Computed values

Formula	Symmetry	Case	Method	Volume per atom [Å³/atom]	measured
AlCa₃N₃	P4/mmm	-	MACE-MPA-0 (machine-learned potential)	16.5	-
Ca₂PI	R-3m	+2.4% uniaxial strain parallel to [11-20]	PBE+D3	29.5	unstrained Ca2PI (R-3m): volume 29.75 Å³/atom (diffraction)
MnErGe₃	P6₃/mmc	-	PBE	17.9	-
V₂MnMg₂O₈	C2/c	-	PBE+U	10.8	-
ordered Hf₀.₂₅Ti₀.₇₅O₂	Immm	(001) in-plane biaxial strain of +2.25%	PBEsol	11.3	-
Co4HfZrSi4	C2/m	-	MACE-MPA-0 (machine-learned potential)	13.5	-
IrOTe	P3m1	-	r2SCAN+rVV10	16.9	-
Zn₂MgO₃	P6₃mc	+2.4% uniaxial strain parallel to [1-100]	PET-OMAD-S (machine-learned potential)	11.9	-